Simulation summary

compound & symmetry & case & method & remark & result & expt. \\
\hline
cubic tricopper nitride & #221 & - & r2SCAN+rVV10 & - & computed E$_g$ 0.17 eV & band gap = 1.75 eV \\
cubic Sc2O3 & Ia-3 & - & rev-vdW-DF2 & - & bulk modulus 174 GPa & bulk modulus = 198 GPa (single crystal, equation of state) \\
orthorhombic strontium dihydroxide & #62 & - & vdW-DF2 & - & average volume per atom 12.6 A^3/atom & - \\
zircon-type lutetium(III) phosphate & - & - & r2SCAN & - & lattice constant a 6.796 Å; lattice parameter c 5.955 Å & a = 6.783, c = 5.947 Å (xenotime) \\
vacancy-ordered double perovskite cesium hexabromostannate(IV) & #225 & - & r2SCAN+D4 & - & average volume per atom 35.8 A^3/atom & - \\
tephroite (dimanganese silicate) & - & - & PBE0 & - & computed minimum direct band gap 4.52 eV & - \\
orthorhombic La3 Lu1 Se6 & #58 & - & HSE06 & - & lattice constant a 14.728 Å; cell length b 17.733 Å; lattice parameter c 4.178 Å & a = 14.62, b = 17.574, c = 4.154 Å (193 K, diffraction, on the paper's own axes) \\
pyrite-type OsS2 & Pa-3 & - & RPBE & - & formation enthalpy -0.23 eV atom⁻¹ & formation enthalpy = -146.9 kJ/mol (cubic, 298 K) \\
perovskite terbium scandate & - & - & rev-vdW-DF2 & - & lattice constant a 5.736 Å; cell length b 7.907 Å; lattice parameter c 5.436 Å & a = 5.454, b = 5.723, c = 7.915 Å (orthorhombic perovskite, single crystal, Pbnm setting, on the paper's own axes) \\
monoclinic B5 Cd1 K3 O10 & #14 & - & r2SCAN+D3 & - & lattice constant a 7.506 Å; cell length b 18.626 Å; lattice parameter c 8.341 Å; β 120.82 ° & - \\
cubic strontium dinitrate & #205 & - & RPBE & - & lattice constant a 8.173 Å & a = 7.83 Å (G2_1 type, cubic) \\
half-Heusler LaPdBi & - & - & revPBE & - & lattice constant a 7.003 Å & a = 6.82 Å \\
L12 FePt3 & Pm-3m & - & revPBE & - & formation enthalpy -0.23 eV atom⁻¹ & formation enthalpy = -82.6 kJ/mol (give or take 0.024) \\
tetragonal cadmium telluromolybdate & #113 & - & rVV10 & - & computed minimum direct band gap 3.11 eV & band gap = 3.59 eV (tetragonal) \\
monoclinic K2 S5 Sn2 & #15 & - & B3LYP & - & computed minimum direct band gap 2.71 eV & - \\
cubic titanium(IV) bromide & #205 & - & r2SCAN & - & average volume per atom 37.9 A^3/atom & volume = 35.67 Å³/atom (diffraction) \\
wurtzite-derived Zn$_2$PN$_3$ & - & structure from r2SCAN relaxation & DD-RSH-CAM with spin-orbit coupling & - & computed minimum direct band gap 5.66 eV & - \\
orthorhombic perrhenic anhydride & #19 & - & r2SCAN & - & lattice constant a 5.476 Å; cell length b 12.582 Å; lattice parameter c 15.364 Å & a = 5.448, b = 12.508, c = 15.196 Å (diffraction, on the paper's own axes) \\
B1 caesium hydride & - & - & r2SCAN0 & - & computed minimum direct band gap 4.13 eV & band gap = 4.4 eV (at zero pressure) \\
tetragonal Ge3 V5 & #140 & - & HSEsol & - & formation enthalpy -0.56 eV atom⁻¹ & formation enthalpy = -331.8 kJ/mol (tetragonal, 298 K) \\
FeGe(OH)6 & P1 & - & optB88-vdW & - & net spin moment 0.29 Bohr magnetons per atom & - \\
antifluorite dipotassium telluride & - & geometry optimized at the r²SCAN+rVV10 level & PBE0 & - & computed minimum direct band gap 3.71 eV & - \\
kesterite Cu2ZnGeS4 & I-4 & - & HSE06 & - & computed E$_g$ 2.00 eV & band gap = 1.85 eV (kesterite, direct) \\
rhombohedral dipotassium magnesium dicarbonate & #166 & - & vdW-DF-cx & - & lattice constant a 5.180 Å; lattice parameter c 17.103 Å & a = 5.154, c = 17.288 Å (single crystal, synchrotron single-crystal XRD) \\
AlB2-type niobium diboride & - & - & PBEsol & - & lattice constant a 3.096 Å; lattice parameter c 3.287 Å & a = 3.089, c = 3.303 Å (AlB2 type (C32), ideal composition, X-ray diffraction) \\
cubic vanadium(II) oxide & - & - & vdW-DF3-opt2 & - & average volume per atom 9.3 A^3/atom & volume = 8.74 Å³/atom (diffraction) \\
hexagonal Ga2 Y1 & #191 & - & optB86b-vdW & - & formation enthalpy -0.70 eV atom⁻¹ & formation enthalpy = -204.3 kJ/mol (powder, high-temperature direct synthesis calorimetry) \\
orthorhombic lead hafnium oxide & #55 & - & revPBE & - & formation enthalpy -2.36 eV atom⁻¹ & - \\
orthorhombic S3 Ta1 Tl1 & #62 & structure from r2SCAN relaxation & QSGW & - & computed minimum direct band gap 1.51 eV & optical gap = 0.78 eV (at an unstated temperature) \\
monoclinic Ag1 In3 K2 Se6 & #15 & - & vdW-DF3-opt2 & - & average volume per atom 30.1 A^3/atom & volume = 29.69 Å³/atom (293 K, diffraction) \\
rhombohedral scandium trichloride & #148 & - & BLYP & it relaxed far from the starting structure & lattice constant a 6.617 Å; lattice parameter c 31.942 Å & a = 6.38, c = 17.78 Å (α-TiCl3 type, X-ray diffraction) \\
rhombohedral cobaltous carbonate & #167 & - & r2SCAN0 & - & isotropic shear modulus 66.1 GPa; E (polycrystalline average) 171 GPa; isotropic Poisson ratio ν 0.297; elastic constant C$_{11}$ 284 GPa; elastic constant C$_{12}$ 117 GPa; elastic constant C$_{13}$ 87.2 GPa & - \\